Calculated properties

Formula & Space group & System & Theory & Remark & Result & measured \\
\hline
Au5Al3 & P4/mmm & - & PET-OMat-S (machine-learned potential) & without LO-TO splitting & highest optical phonon frequency at Γ 275 cm-1 & - \\
scheelite-type lutetium orthovanadate & - & - & HSE03 & - & calculated VBM–CBM gap 3.84 eV & LuVO4 (I41/amd): band gap = 3.8 eV (single crystal) \\
cubic Ru3FeSi4 & Im-3m & - & DFT-PBEsol & - & bulk elastic modulus 271 GPa & - \\
NbNi3 & Pmmn & +2% uniaxial strain along [010] & DFT (r2SCAN) & without LO-TO splitting & highest optical phonon frequency at Γ 264 cm-1 & - \\
Ba6SnS8 & Fm-3m & - & DFT (r2SCAN) & - & average electron effective mass 0.42 m₀ & - \\
CaS3 & Aea2 & - & PBEsol+D3(BJ) & - & average electron effective mass 0.61 m₀ & - \\
full-Heusler AlFeCo2 & - & - & hybrid DFT (HSE06) & - & density of states within about 0.2 eV of the Fermi energy 0.393 states/eV per atom; spin polarization near E_F -28.87 %; largest local spin magnetic moment μ_spin 3.173 Bohr magnetons & CoFe0.5Al0.5 (Pm-3m): ordered moment = 2.68 μB (film, 10 nm, for Fe, 300 K, XMCD sum rules) \\
trigonal Al2Ga2N3P & P3m1 & - & HSE12s & - & calculated VBM–CBM gap 0.00 eV & - \\
orthorhombic AuKSeS & Pmc2_1 & - & optB88-vdW & - & calculated VBM–CBM gap 0.68 eV & - \\
cubic NbZrBa2O6 & Fm-3m & under 2 GPa & r2SCAN+SOC & - & V/N 14.1 A^3/atom & - \\
tetragonal AgMgCa4 & P4/mmm & - & MACE-MPA-0 (machine-learned potential) & - & c44 17.65 GPa; ν_H 0.254; longitudinal sound velocity v_l (polycrystalline) 4.007 km/s; shear sound speed (polycrystalline) 2.301 km/s; Debye temperature Θ_D from the average sound velocity 236.8 K & - \\
Ta3W6NbMo2 & Immm & - & DFT (r2SCAN) & - & density of states within about 0.4 eV of the Fermi energy 0.474 states/eV per atom & - \\